Computed values

Within r²SCANh, K2ZnGeO4 (I-4) is found to have a calculated least direct gap of 4.48 eV, a density of 3.86 g/cm³ and an energy above competing phases of -25 meV/atom.

KYF4 (I41/amd) was studied in hybrid DFT (HSE06), where its calculated least direct gap equals 9.35 eV.

Within hybrid DFT (HSE06), TlSrI3 (thallium strontium iodide) (Cmcm) is found to have a calculated least direct gap of 4.28 eV.

MgHgS2 (magnesium mercury sulfide) (I-42d) was studied in DFT (r2SCAN), where its calculated least direct gap equals 1.69 eV.

Within hybrid DFT (HSE06), Cu2ZnB2S5 (Cm) is found to have a calculated least direct gap of 1.61 eV, a density of 4.07 g/cm³ and an energy above competing phases of 78 meV/atom.

WMoSe2S2 (P-6m2) was studied in hybrid DFT (HSE06), where its calculated least direct gap equals 1.47 eV. As measured, WMoSe2S2 (alloy, P63/mmc) has an optical gap of 1.74 eV (nanostructure, UV-Vis absorbance).

Within DFT (r2SCAN), MgInGaTe4 (magnesium indium gallium telluride) (I-4) is found to have a calculated least direct gap of 1.10 eV.

Na2ZnS2 (Ibam) was studied in hybrid DFT (HSE06), where its calculated least direct gap equals 3.49 eV, its density equals 2.74 g/cm³ and its energy above competing phases equals 8 meV/atom.

Within hybrid DFT (HSE06), BaFeF4 (barium iron fluoride) (Cmc21) is found to have a calculated least direct gap of 4.08 eV.

Within hybrid DFT (HSE06), K3TaS4 (potassium tantalum sulfide) (I-43m) is found to have a calculated least direct gap of 3.48 eV.

LiBeBO3 (Cc) was studied in hybrid DFT (HSE06), where its calculated least direct gap equals 8.53 eV.

Within r²SCAN+U, MnHfO3 (manganese hafnium oxide) (Pna21) is found to have a calculated least direct gap of 3.91 eV.

Within hybrid DFT (HSE06), MgZn4Te5 (magnesium zinc telluride) (I-4) is found to have a calculated least direct gap of 2.50 eV.

Within r²SCAN+rVV10, cubic GeTe (Fm-3m) is found to have a calculated least direct gap of 0.12 eV.

HSi2O3Br (P1) was studied in hybrid DFT (HSE06), where its calculated least direct gap equals 7.19 eV.

Within hybrid DFT (HSE06), Li2ScInBr6 (lithium scandium indium bromide) (P-3) is found to have a calculated least direct gap of 3.57 eV.

Within hybrid DFT (HSE06), Fr4TlIBr4 (P4mm) is found to have a calculated least direct gap of 4.06 eV.

ZnHfN2 (zinc hafnium nitride) (P63mc) was studied in hybrid DFT (HSE06), where its calculated least direct gap equals 3.82 eV.

Within DFT (r2SCAN), the K-Li-Sn compound KLiSn2 (C2/c) (NSP calculation) is found to have a calculated least direct gap of 0.82 eV.

SrBeI4 (strontium beryllium iodide) (P4/nbm) was studied in hybrid DFT (HSE06), where its calculated least direct gap equals 4.26 eV.

CdP8Te (P2) was studied in r²SCAN+rVV10, where its calculated least direct gap equals 0.19 eV.

Within hybrid DFT (HSE06), LaZrO2N (Pnma) is found to have a calculated least direct gap of 2.84 eV. In the lab, it shows a band gap of 2.8 eV.

Mn2PN3 (Cmc21) was studied in hybrid DFT (HSE06), where its calculated least direct gap equals 3.80 eV.

Within hybrid DFT (HSE06), Bi2HgO2S2 (C2/m) is found to have a calculated least direct gap of 3.20 eV.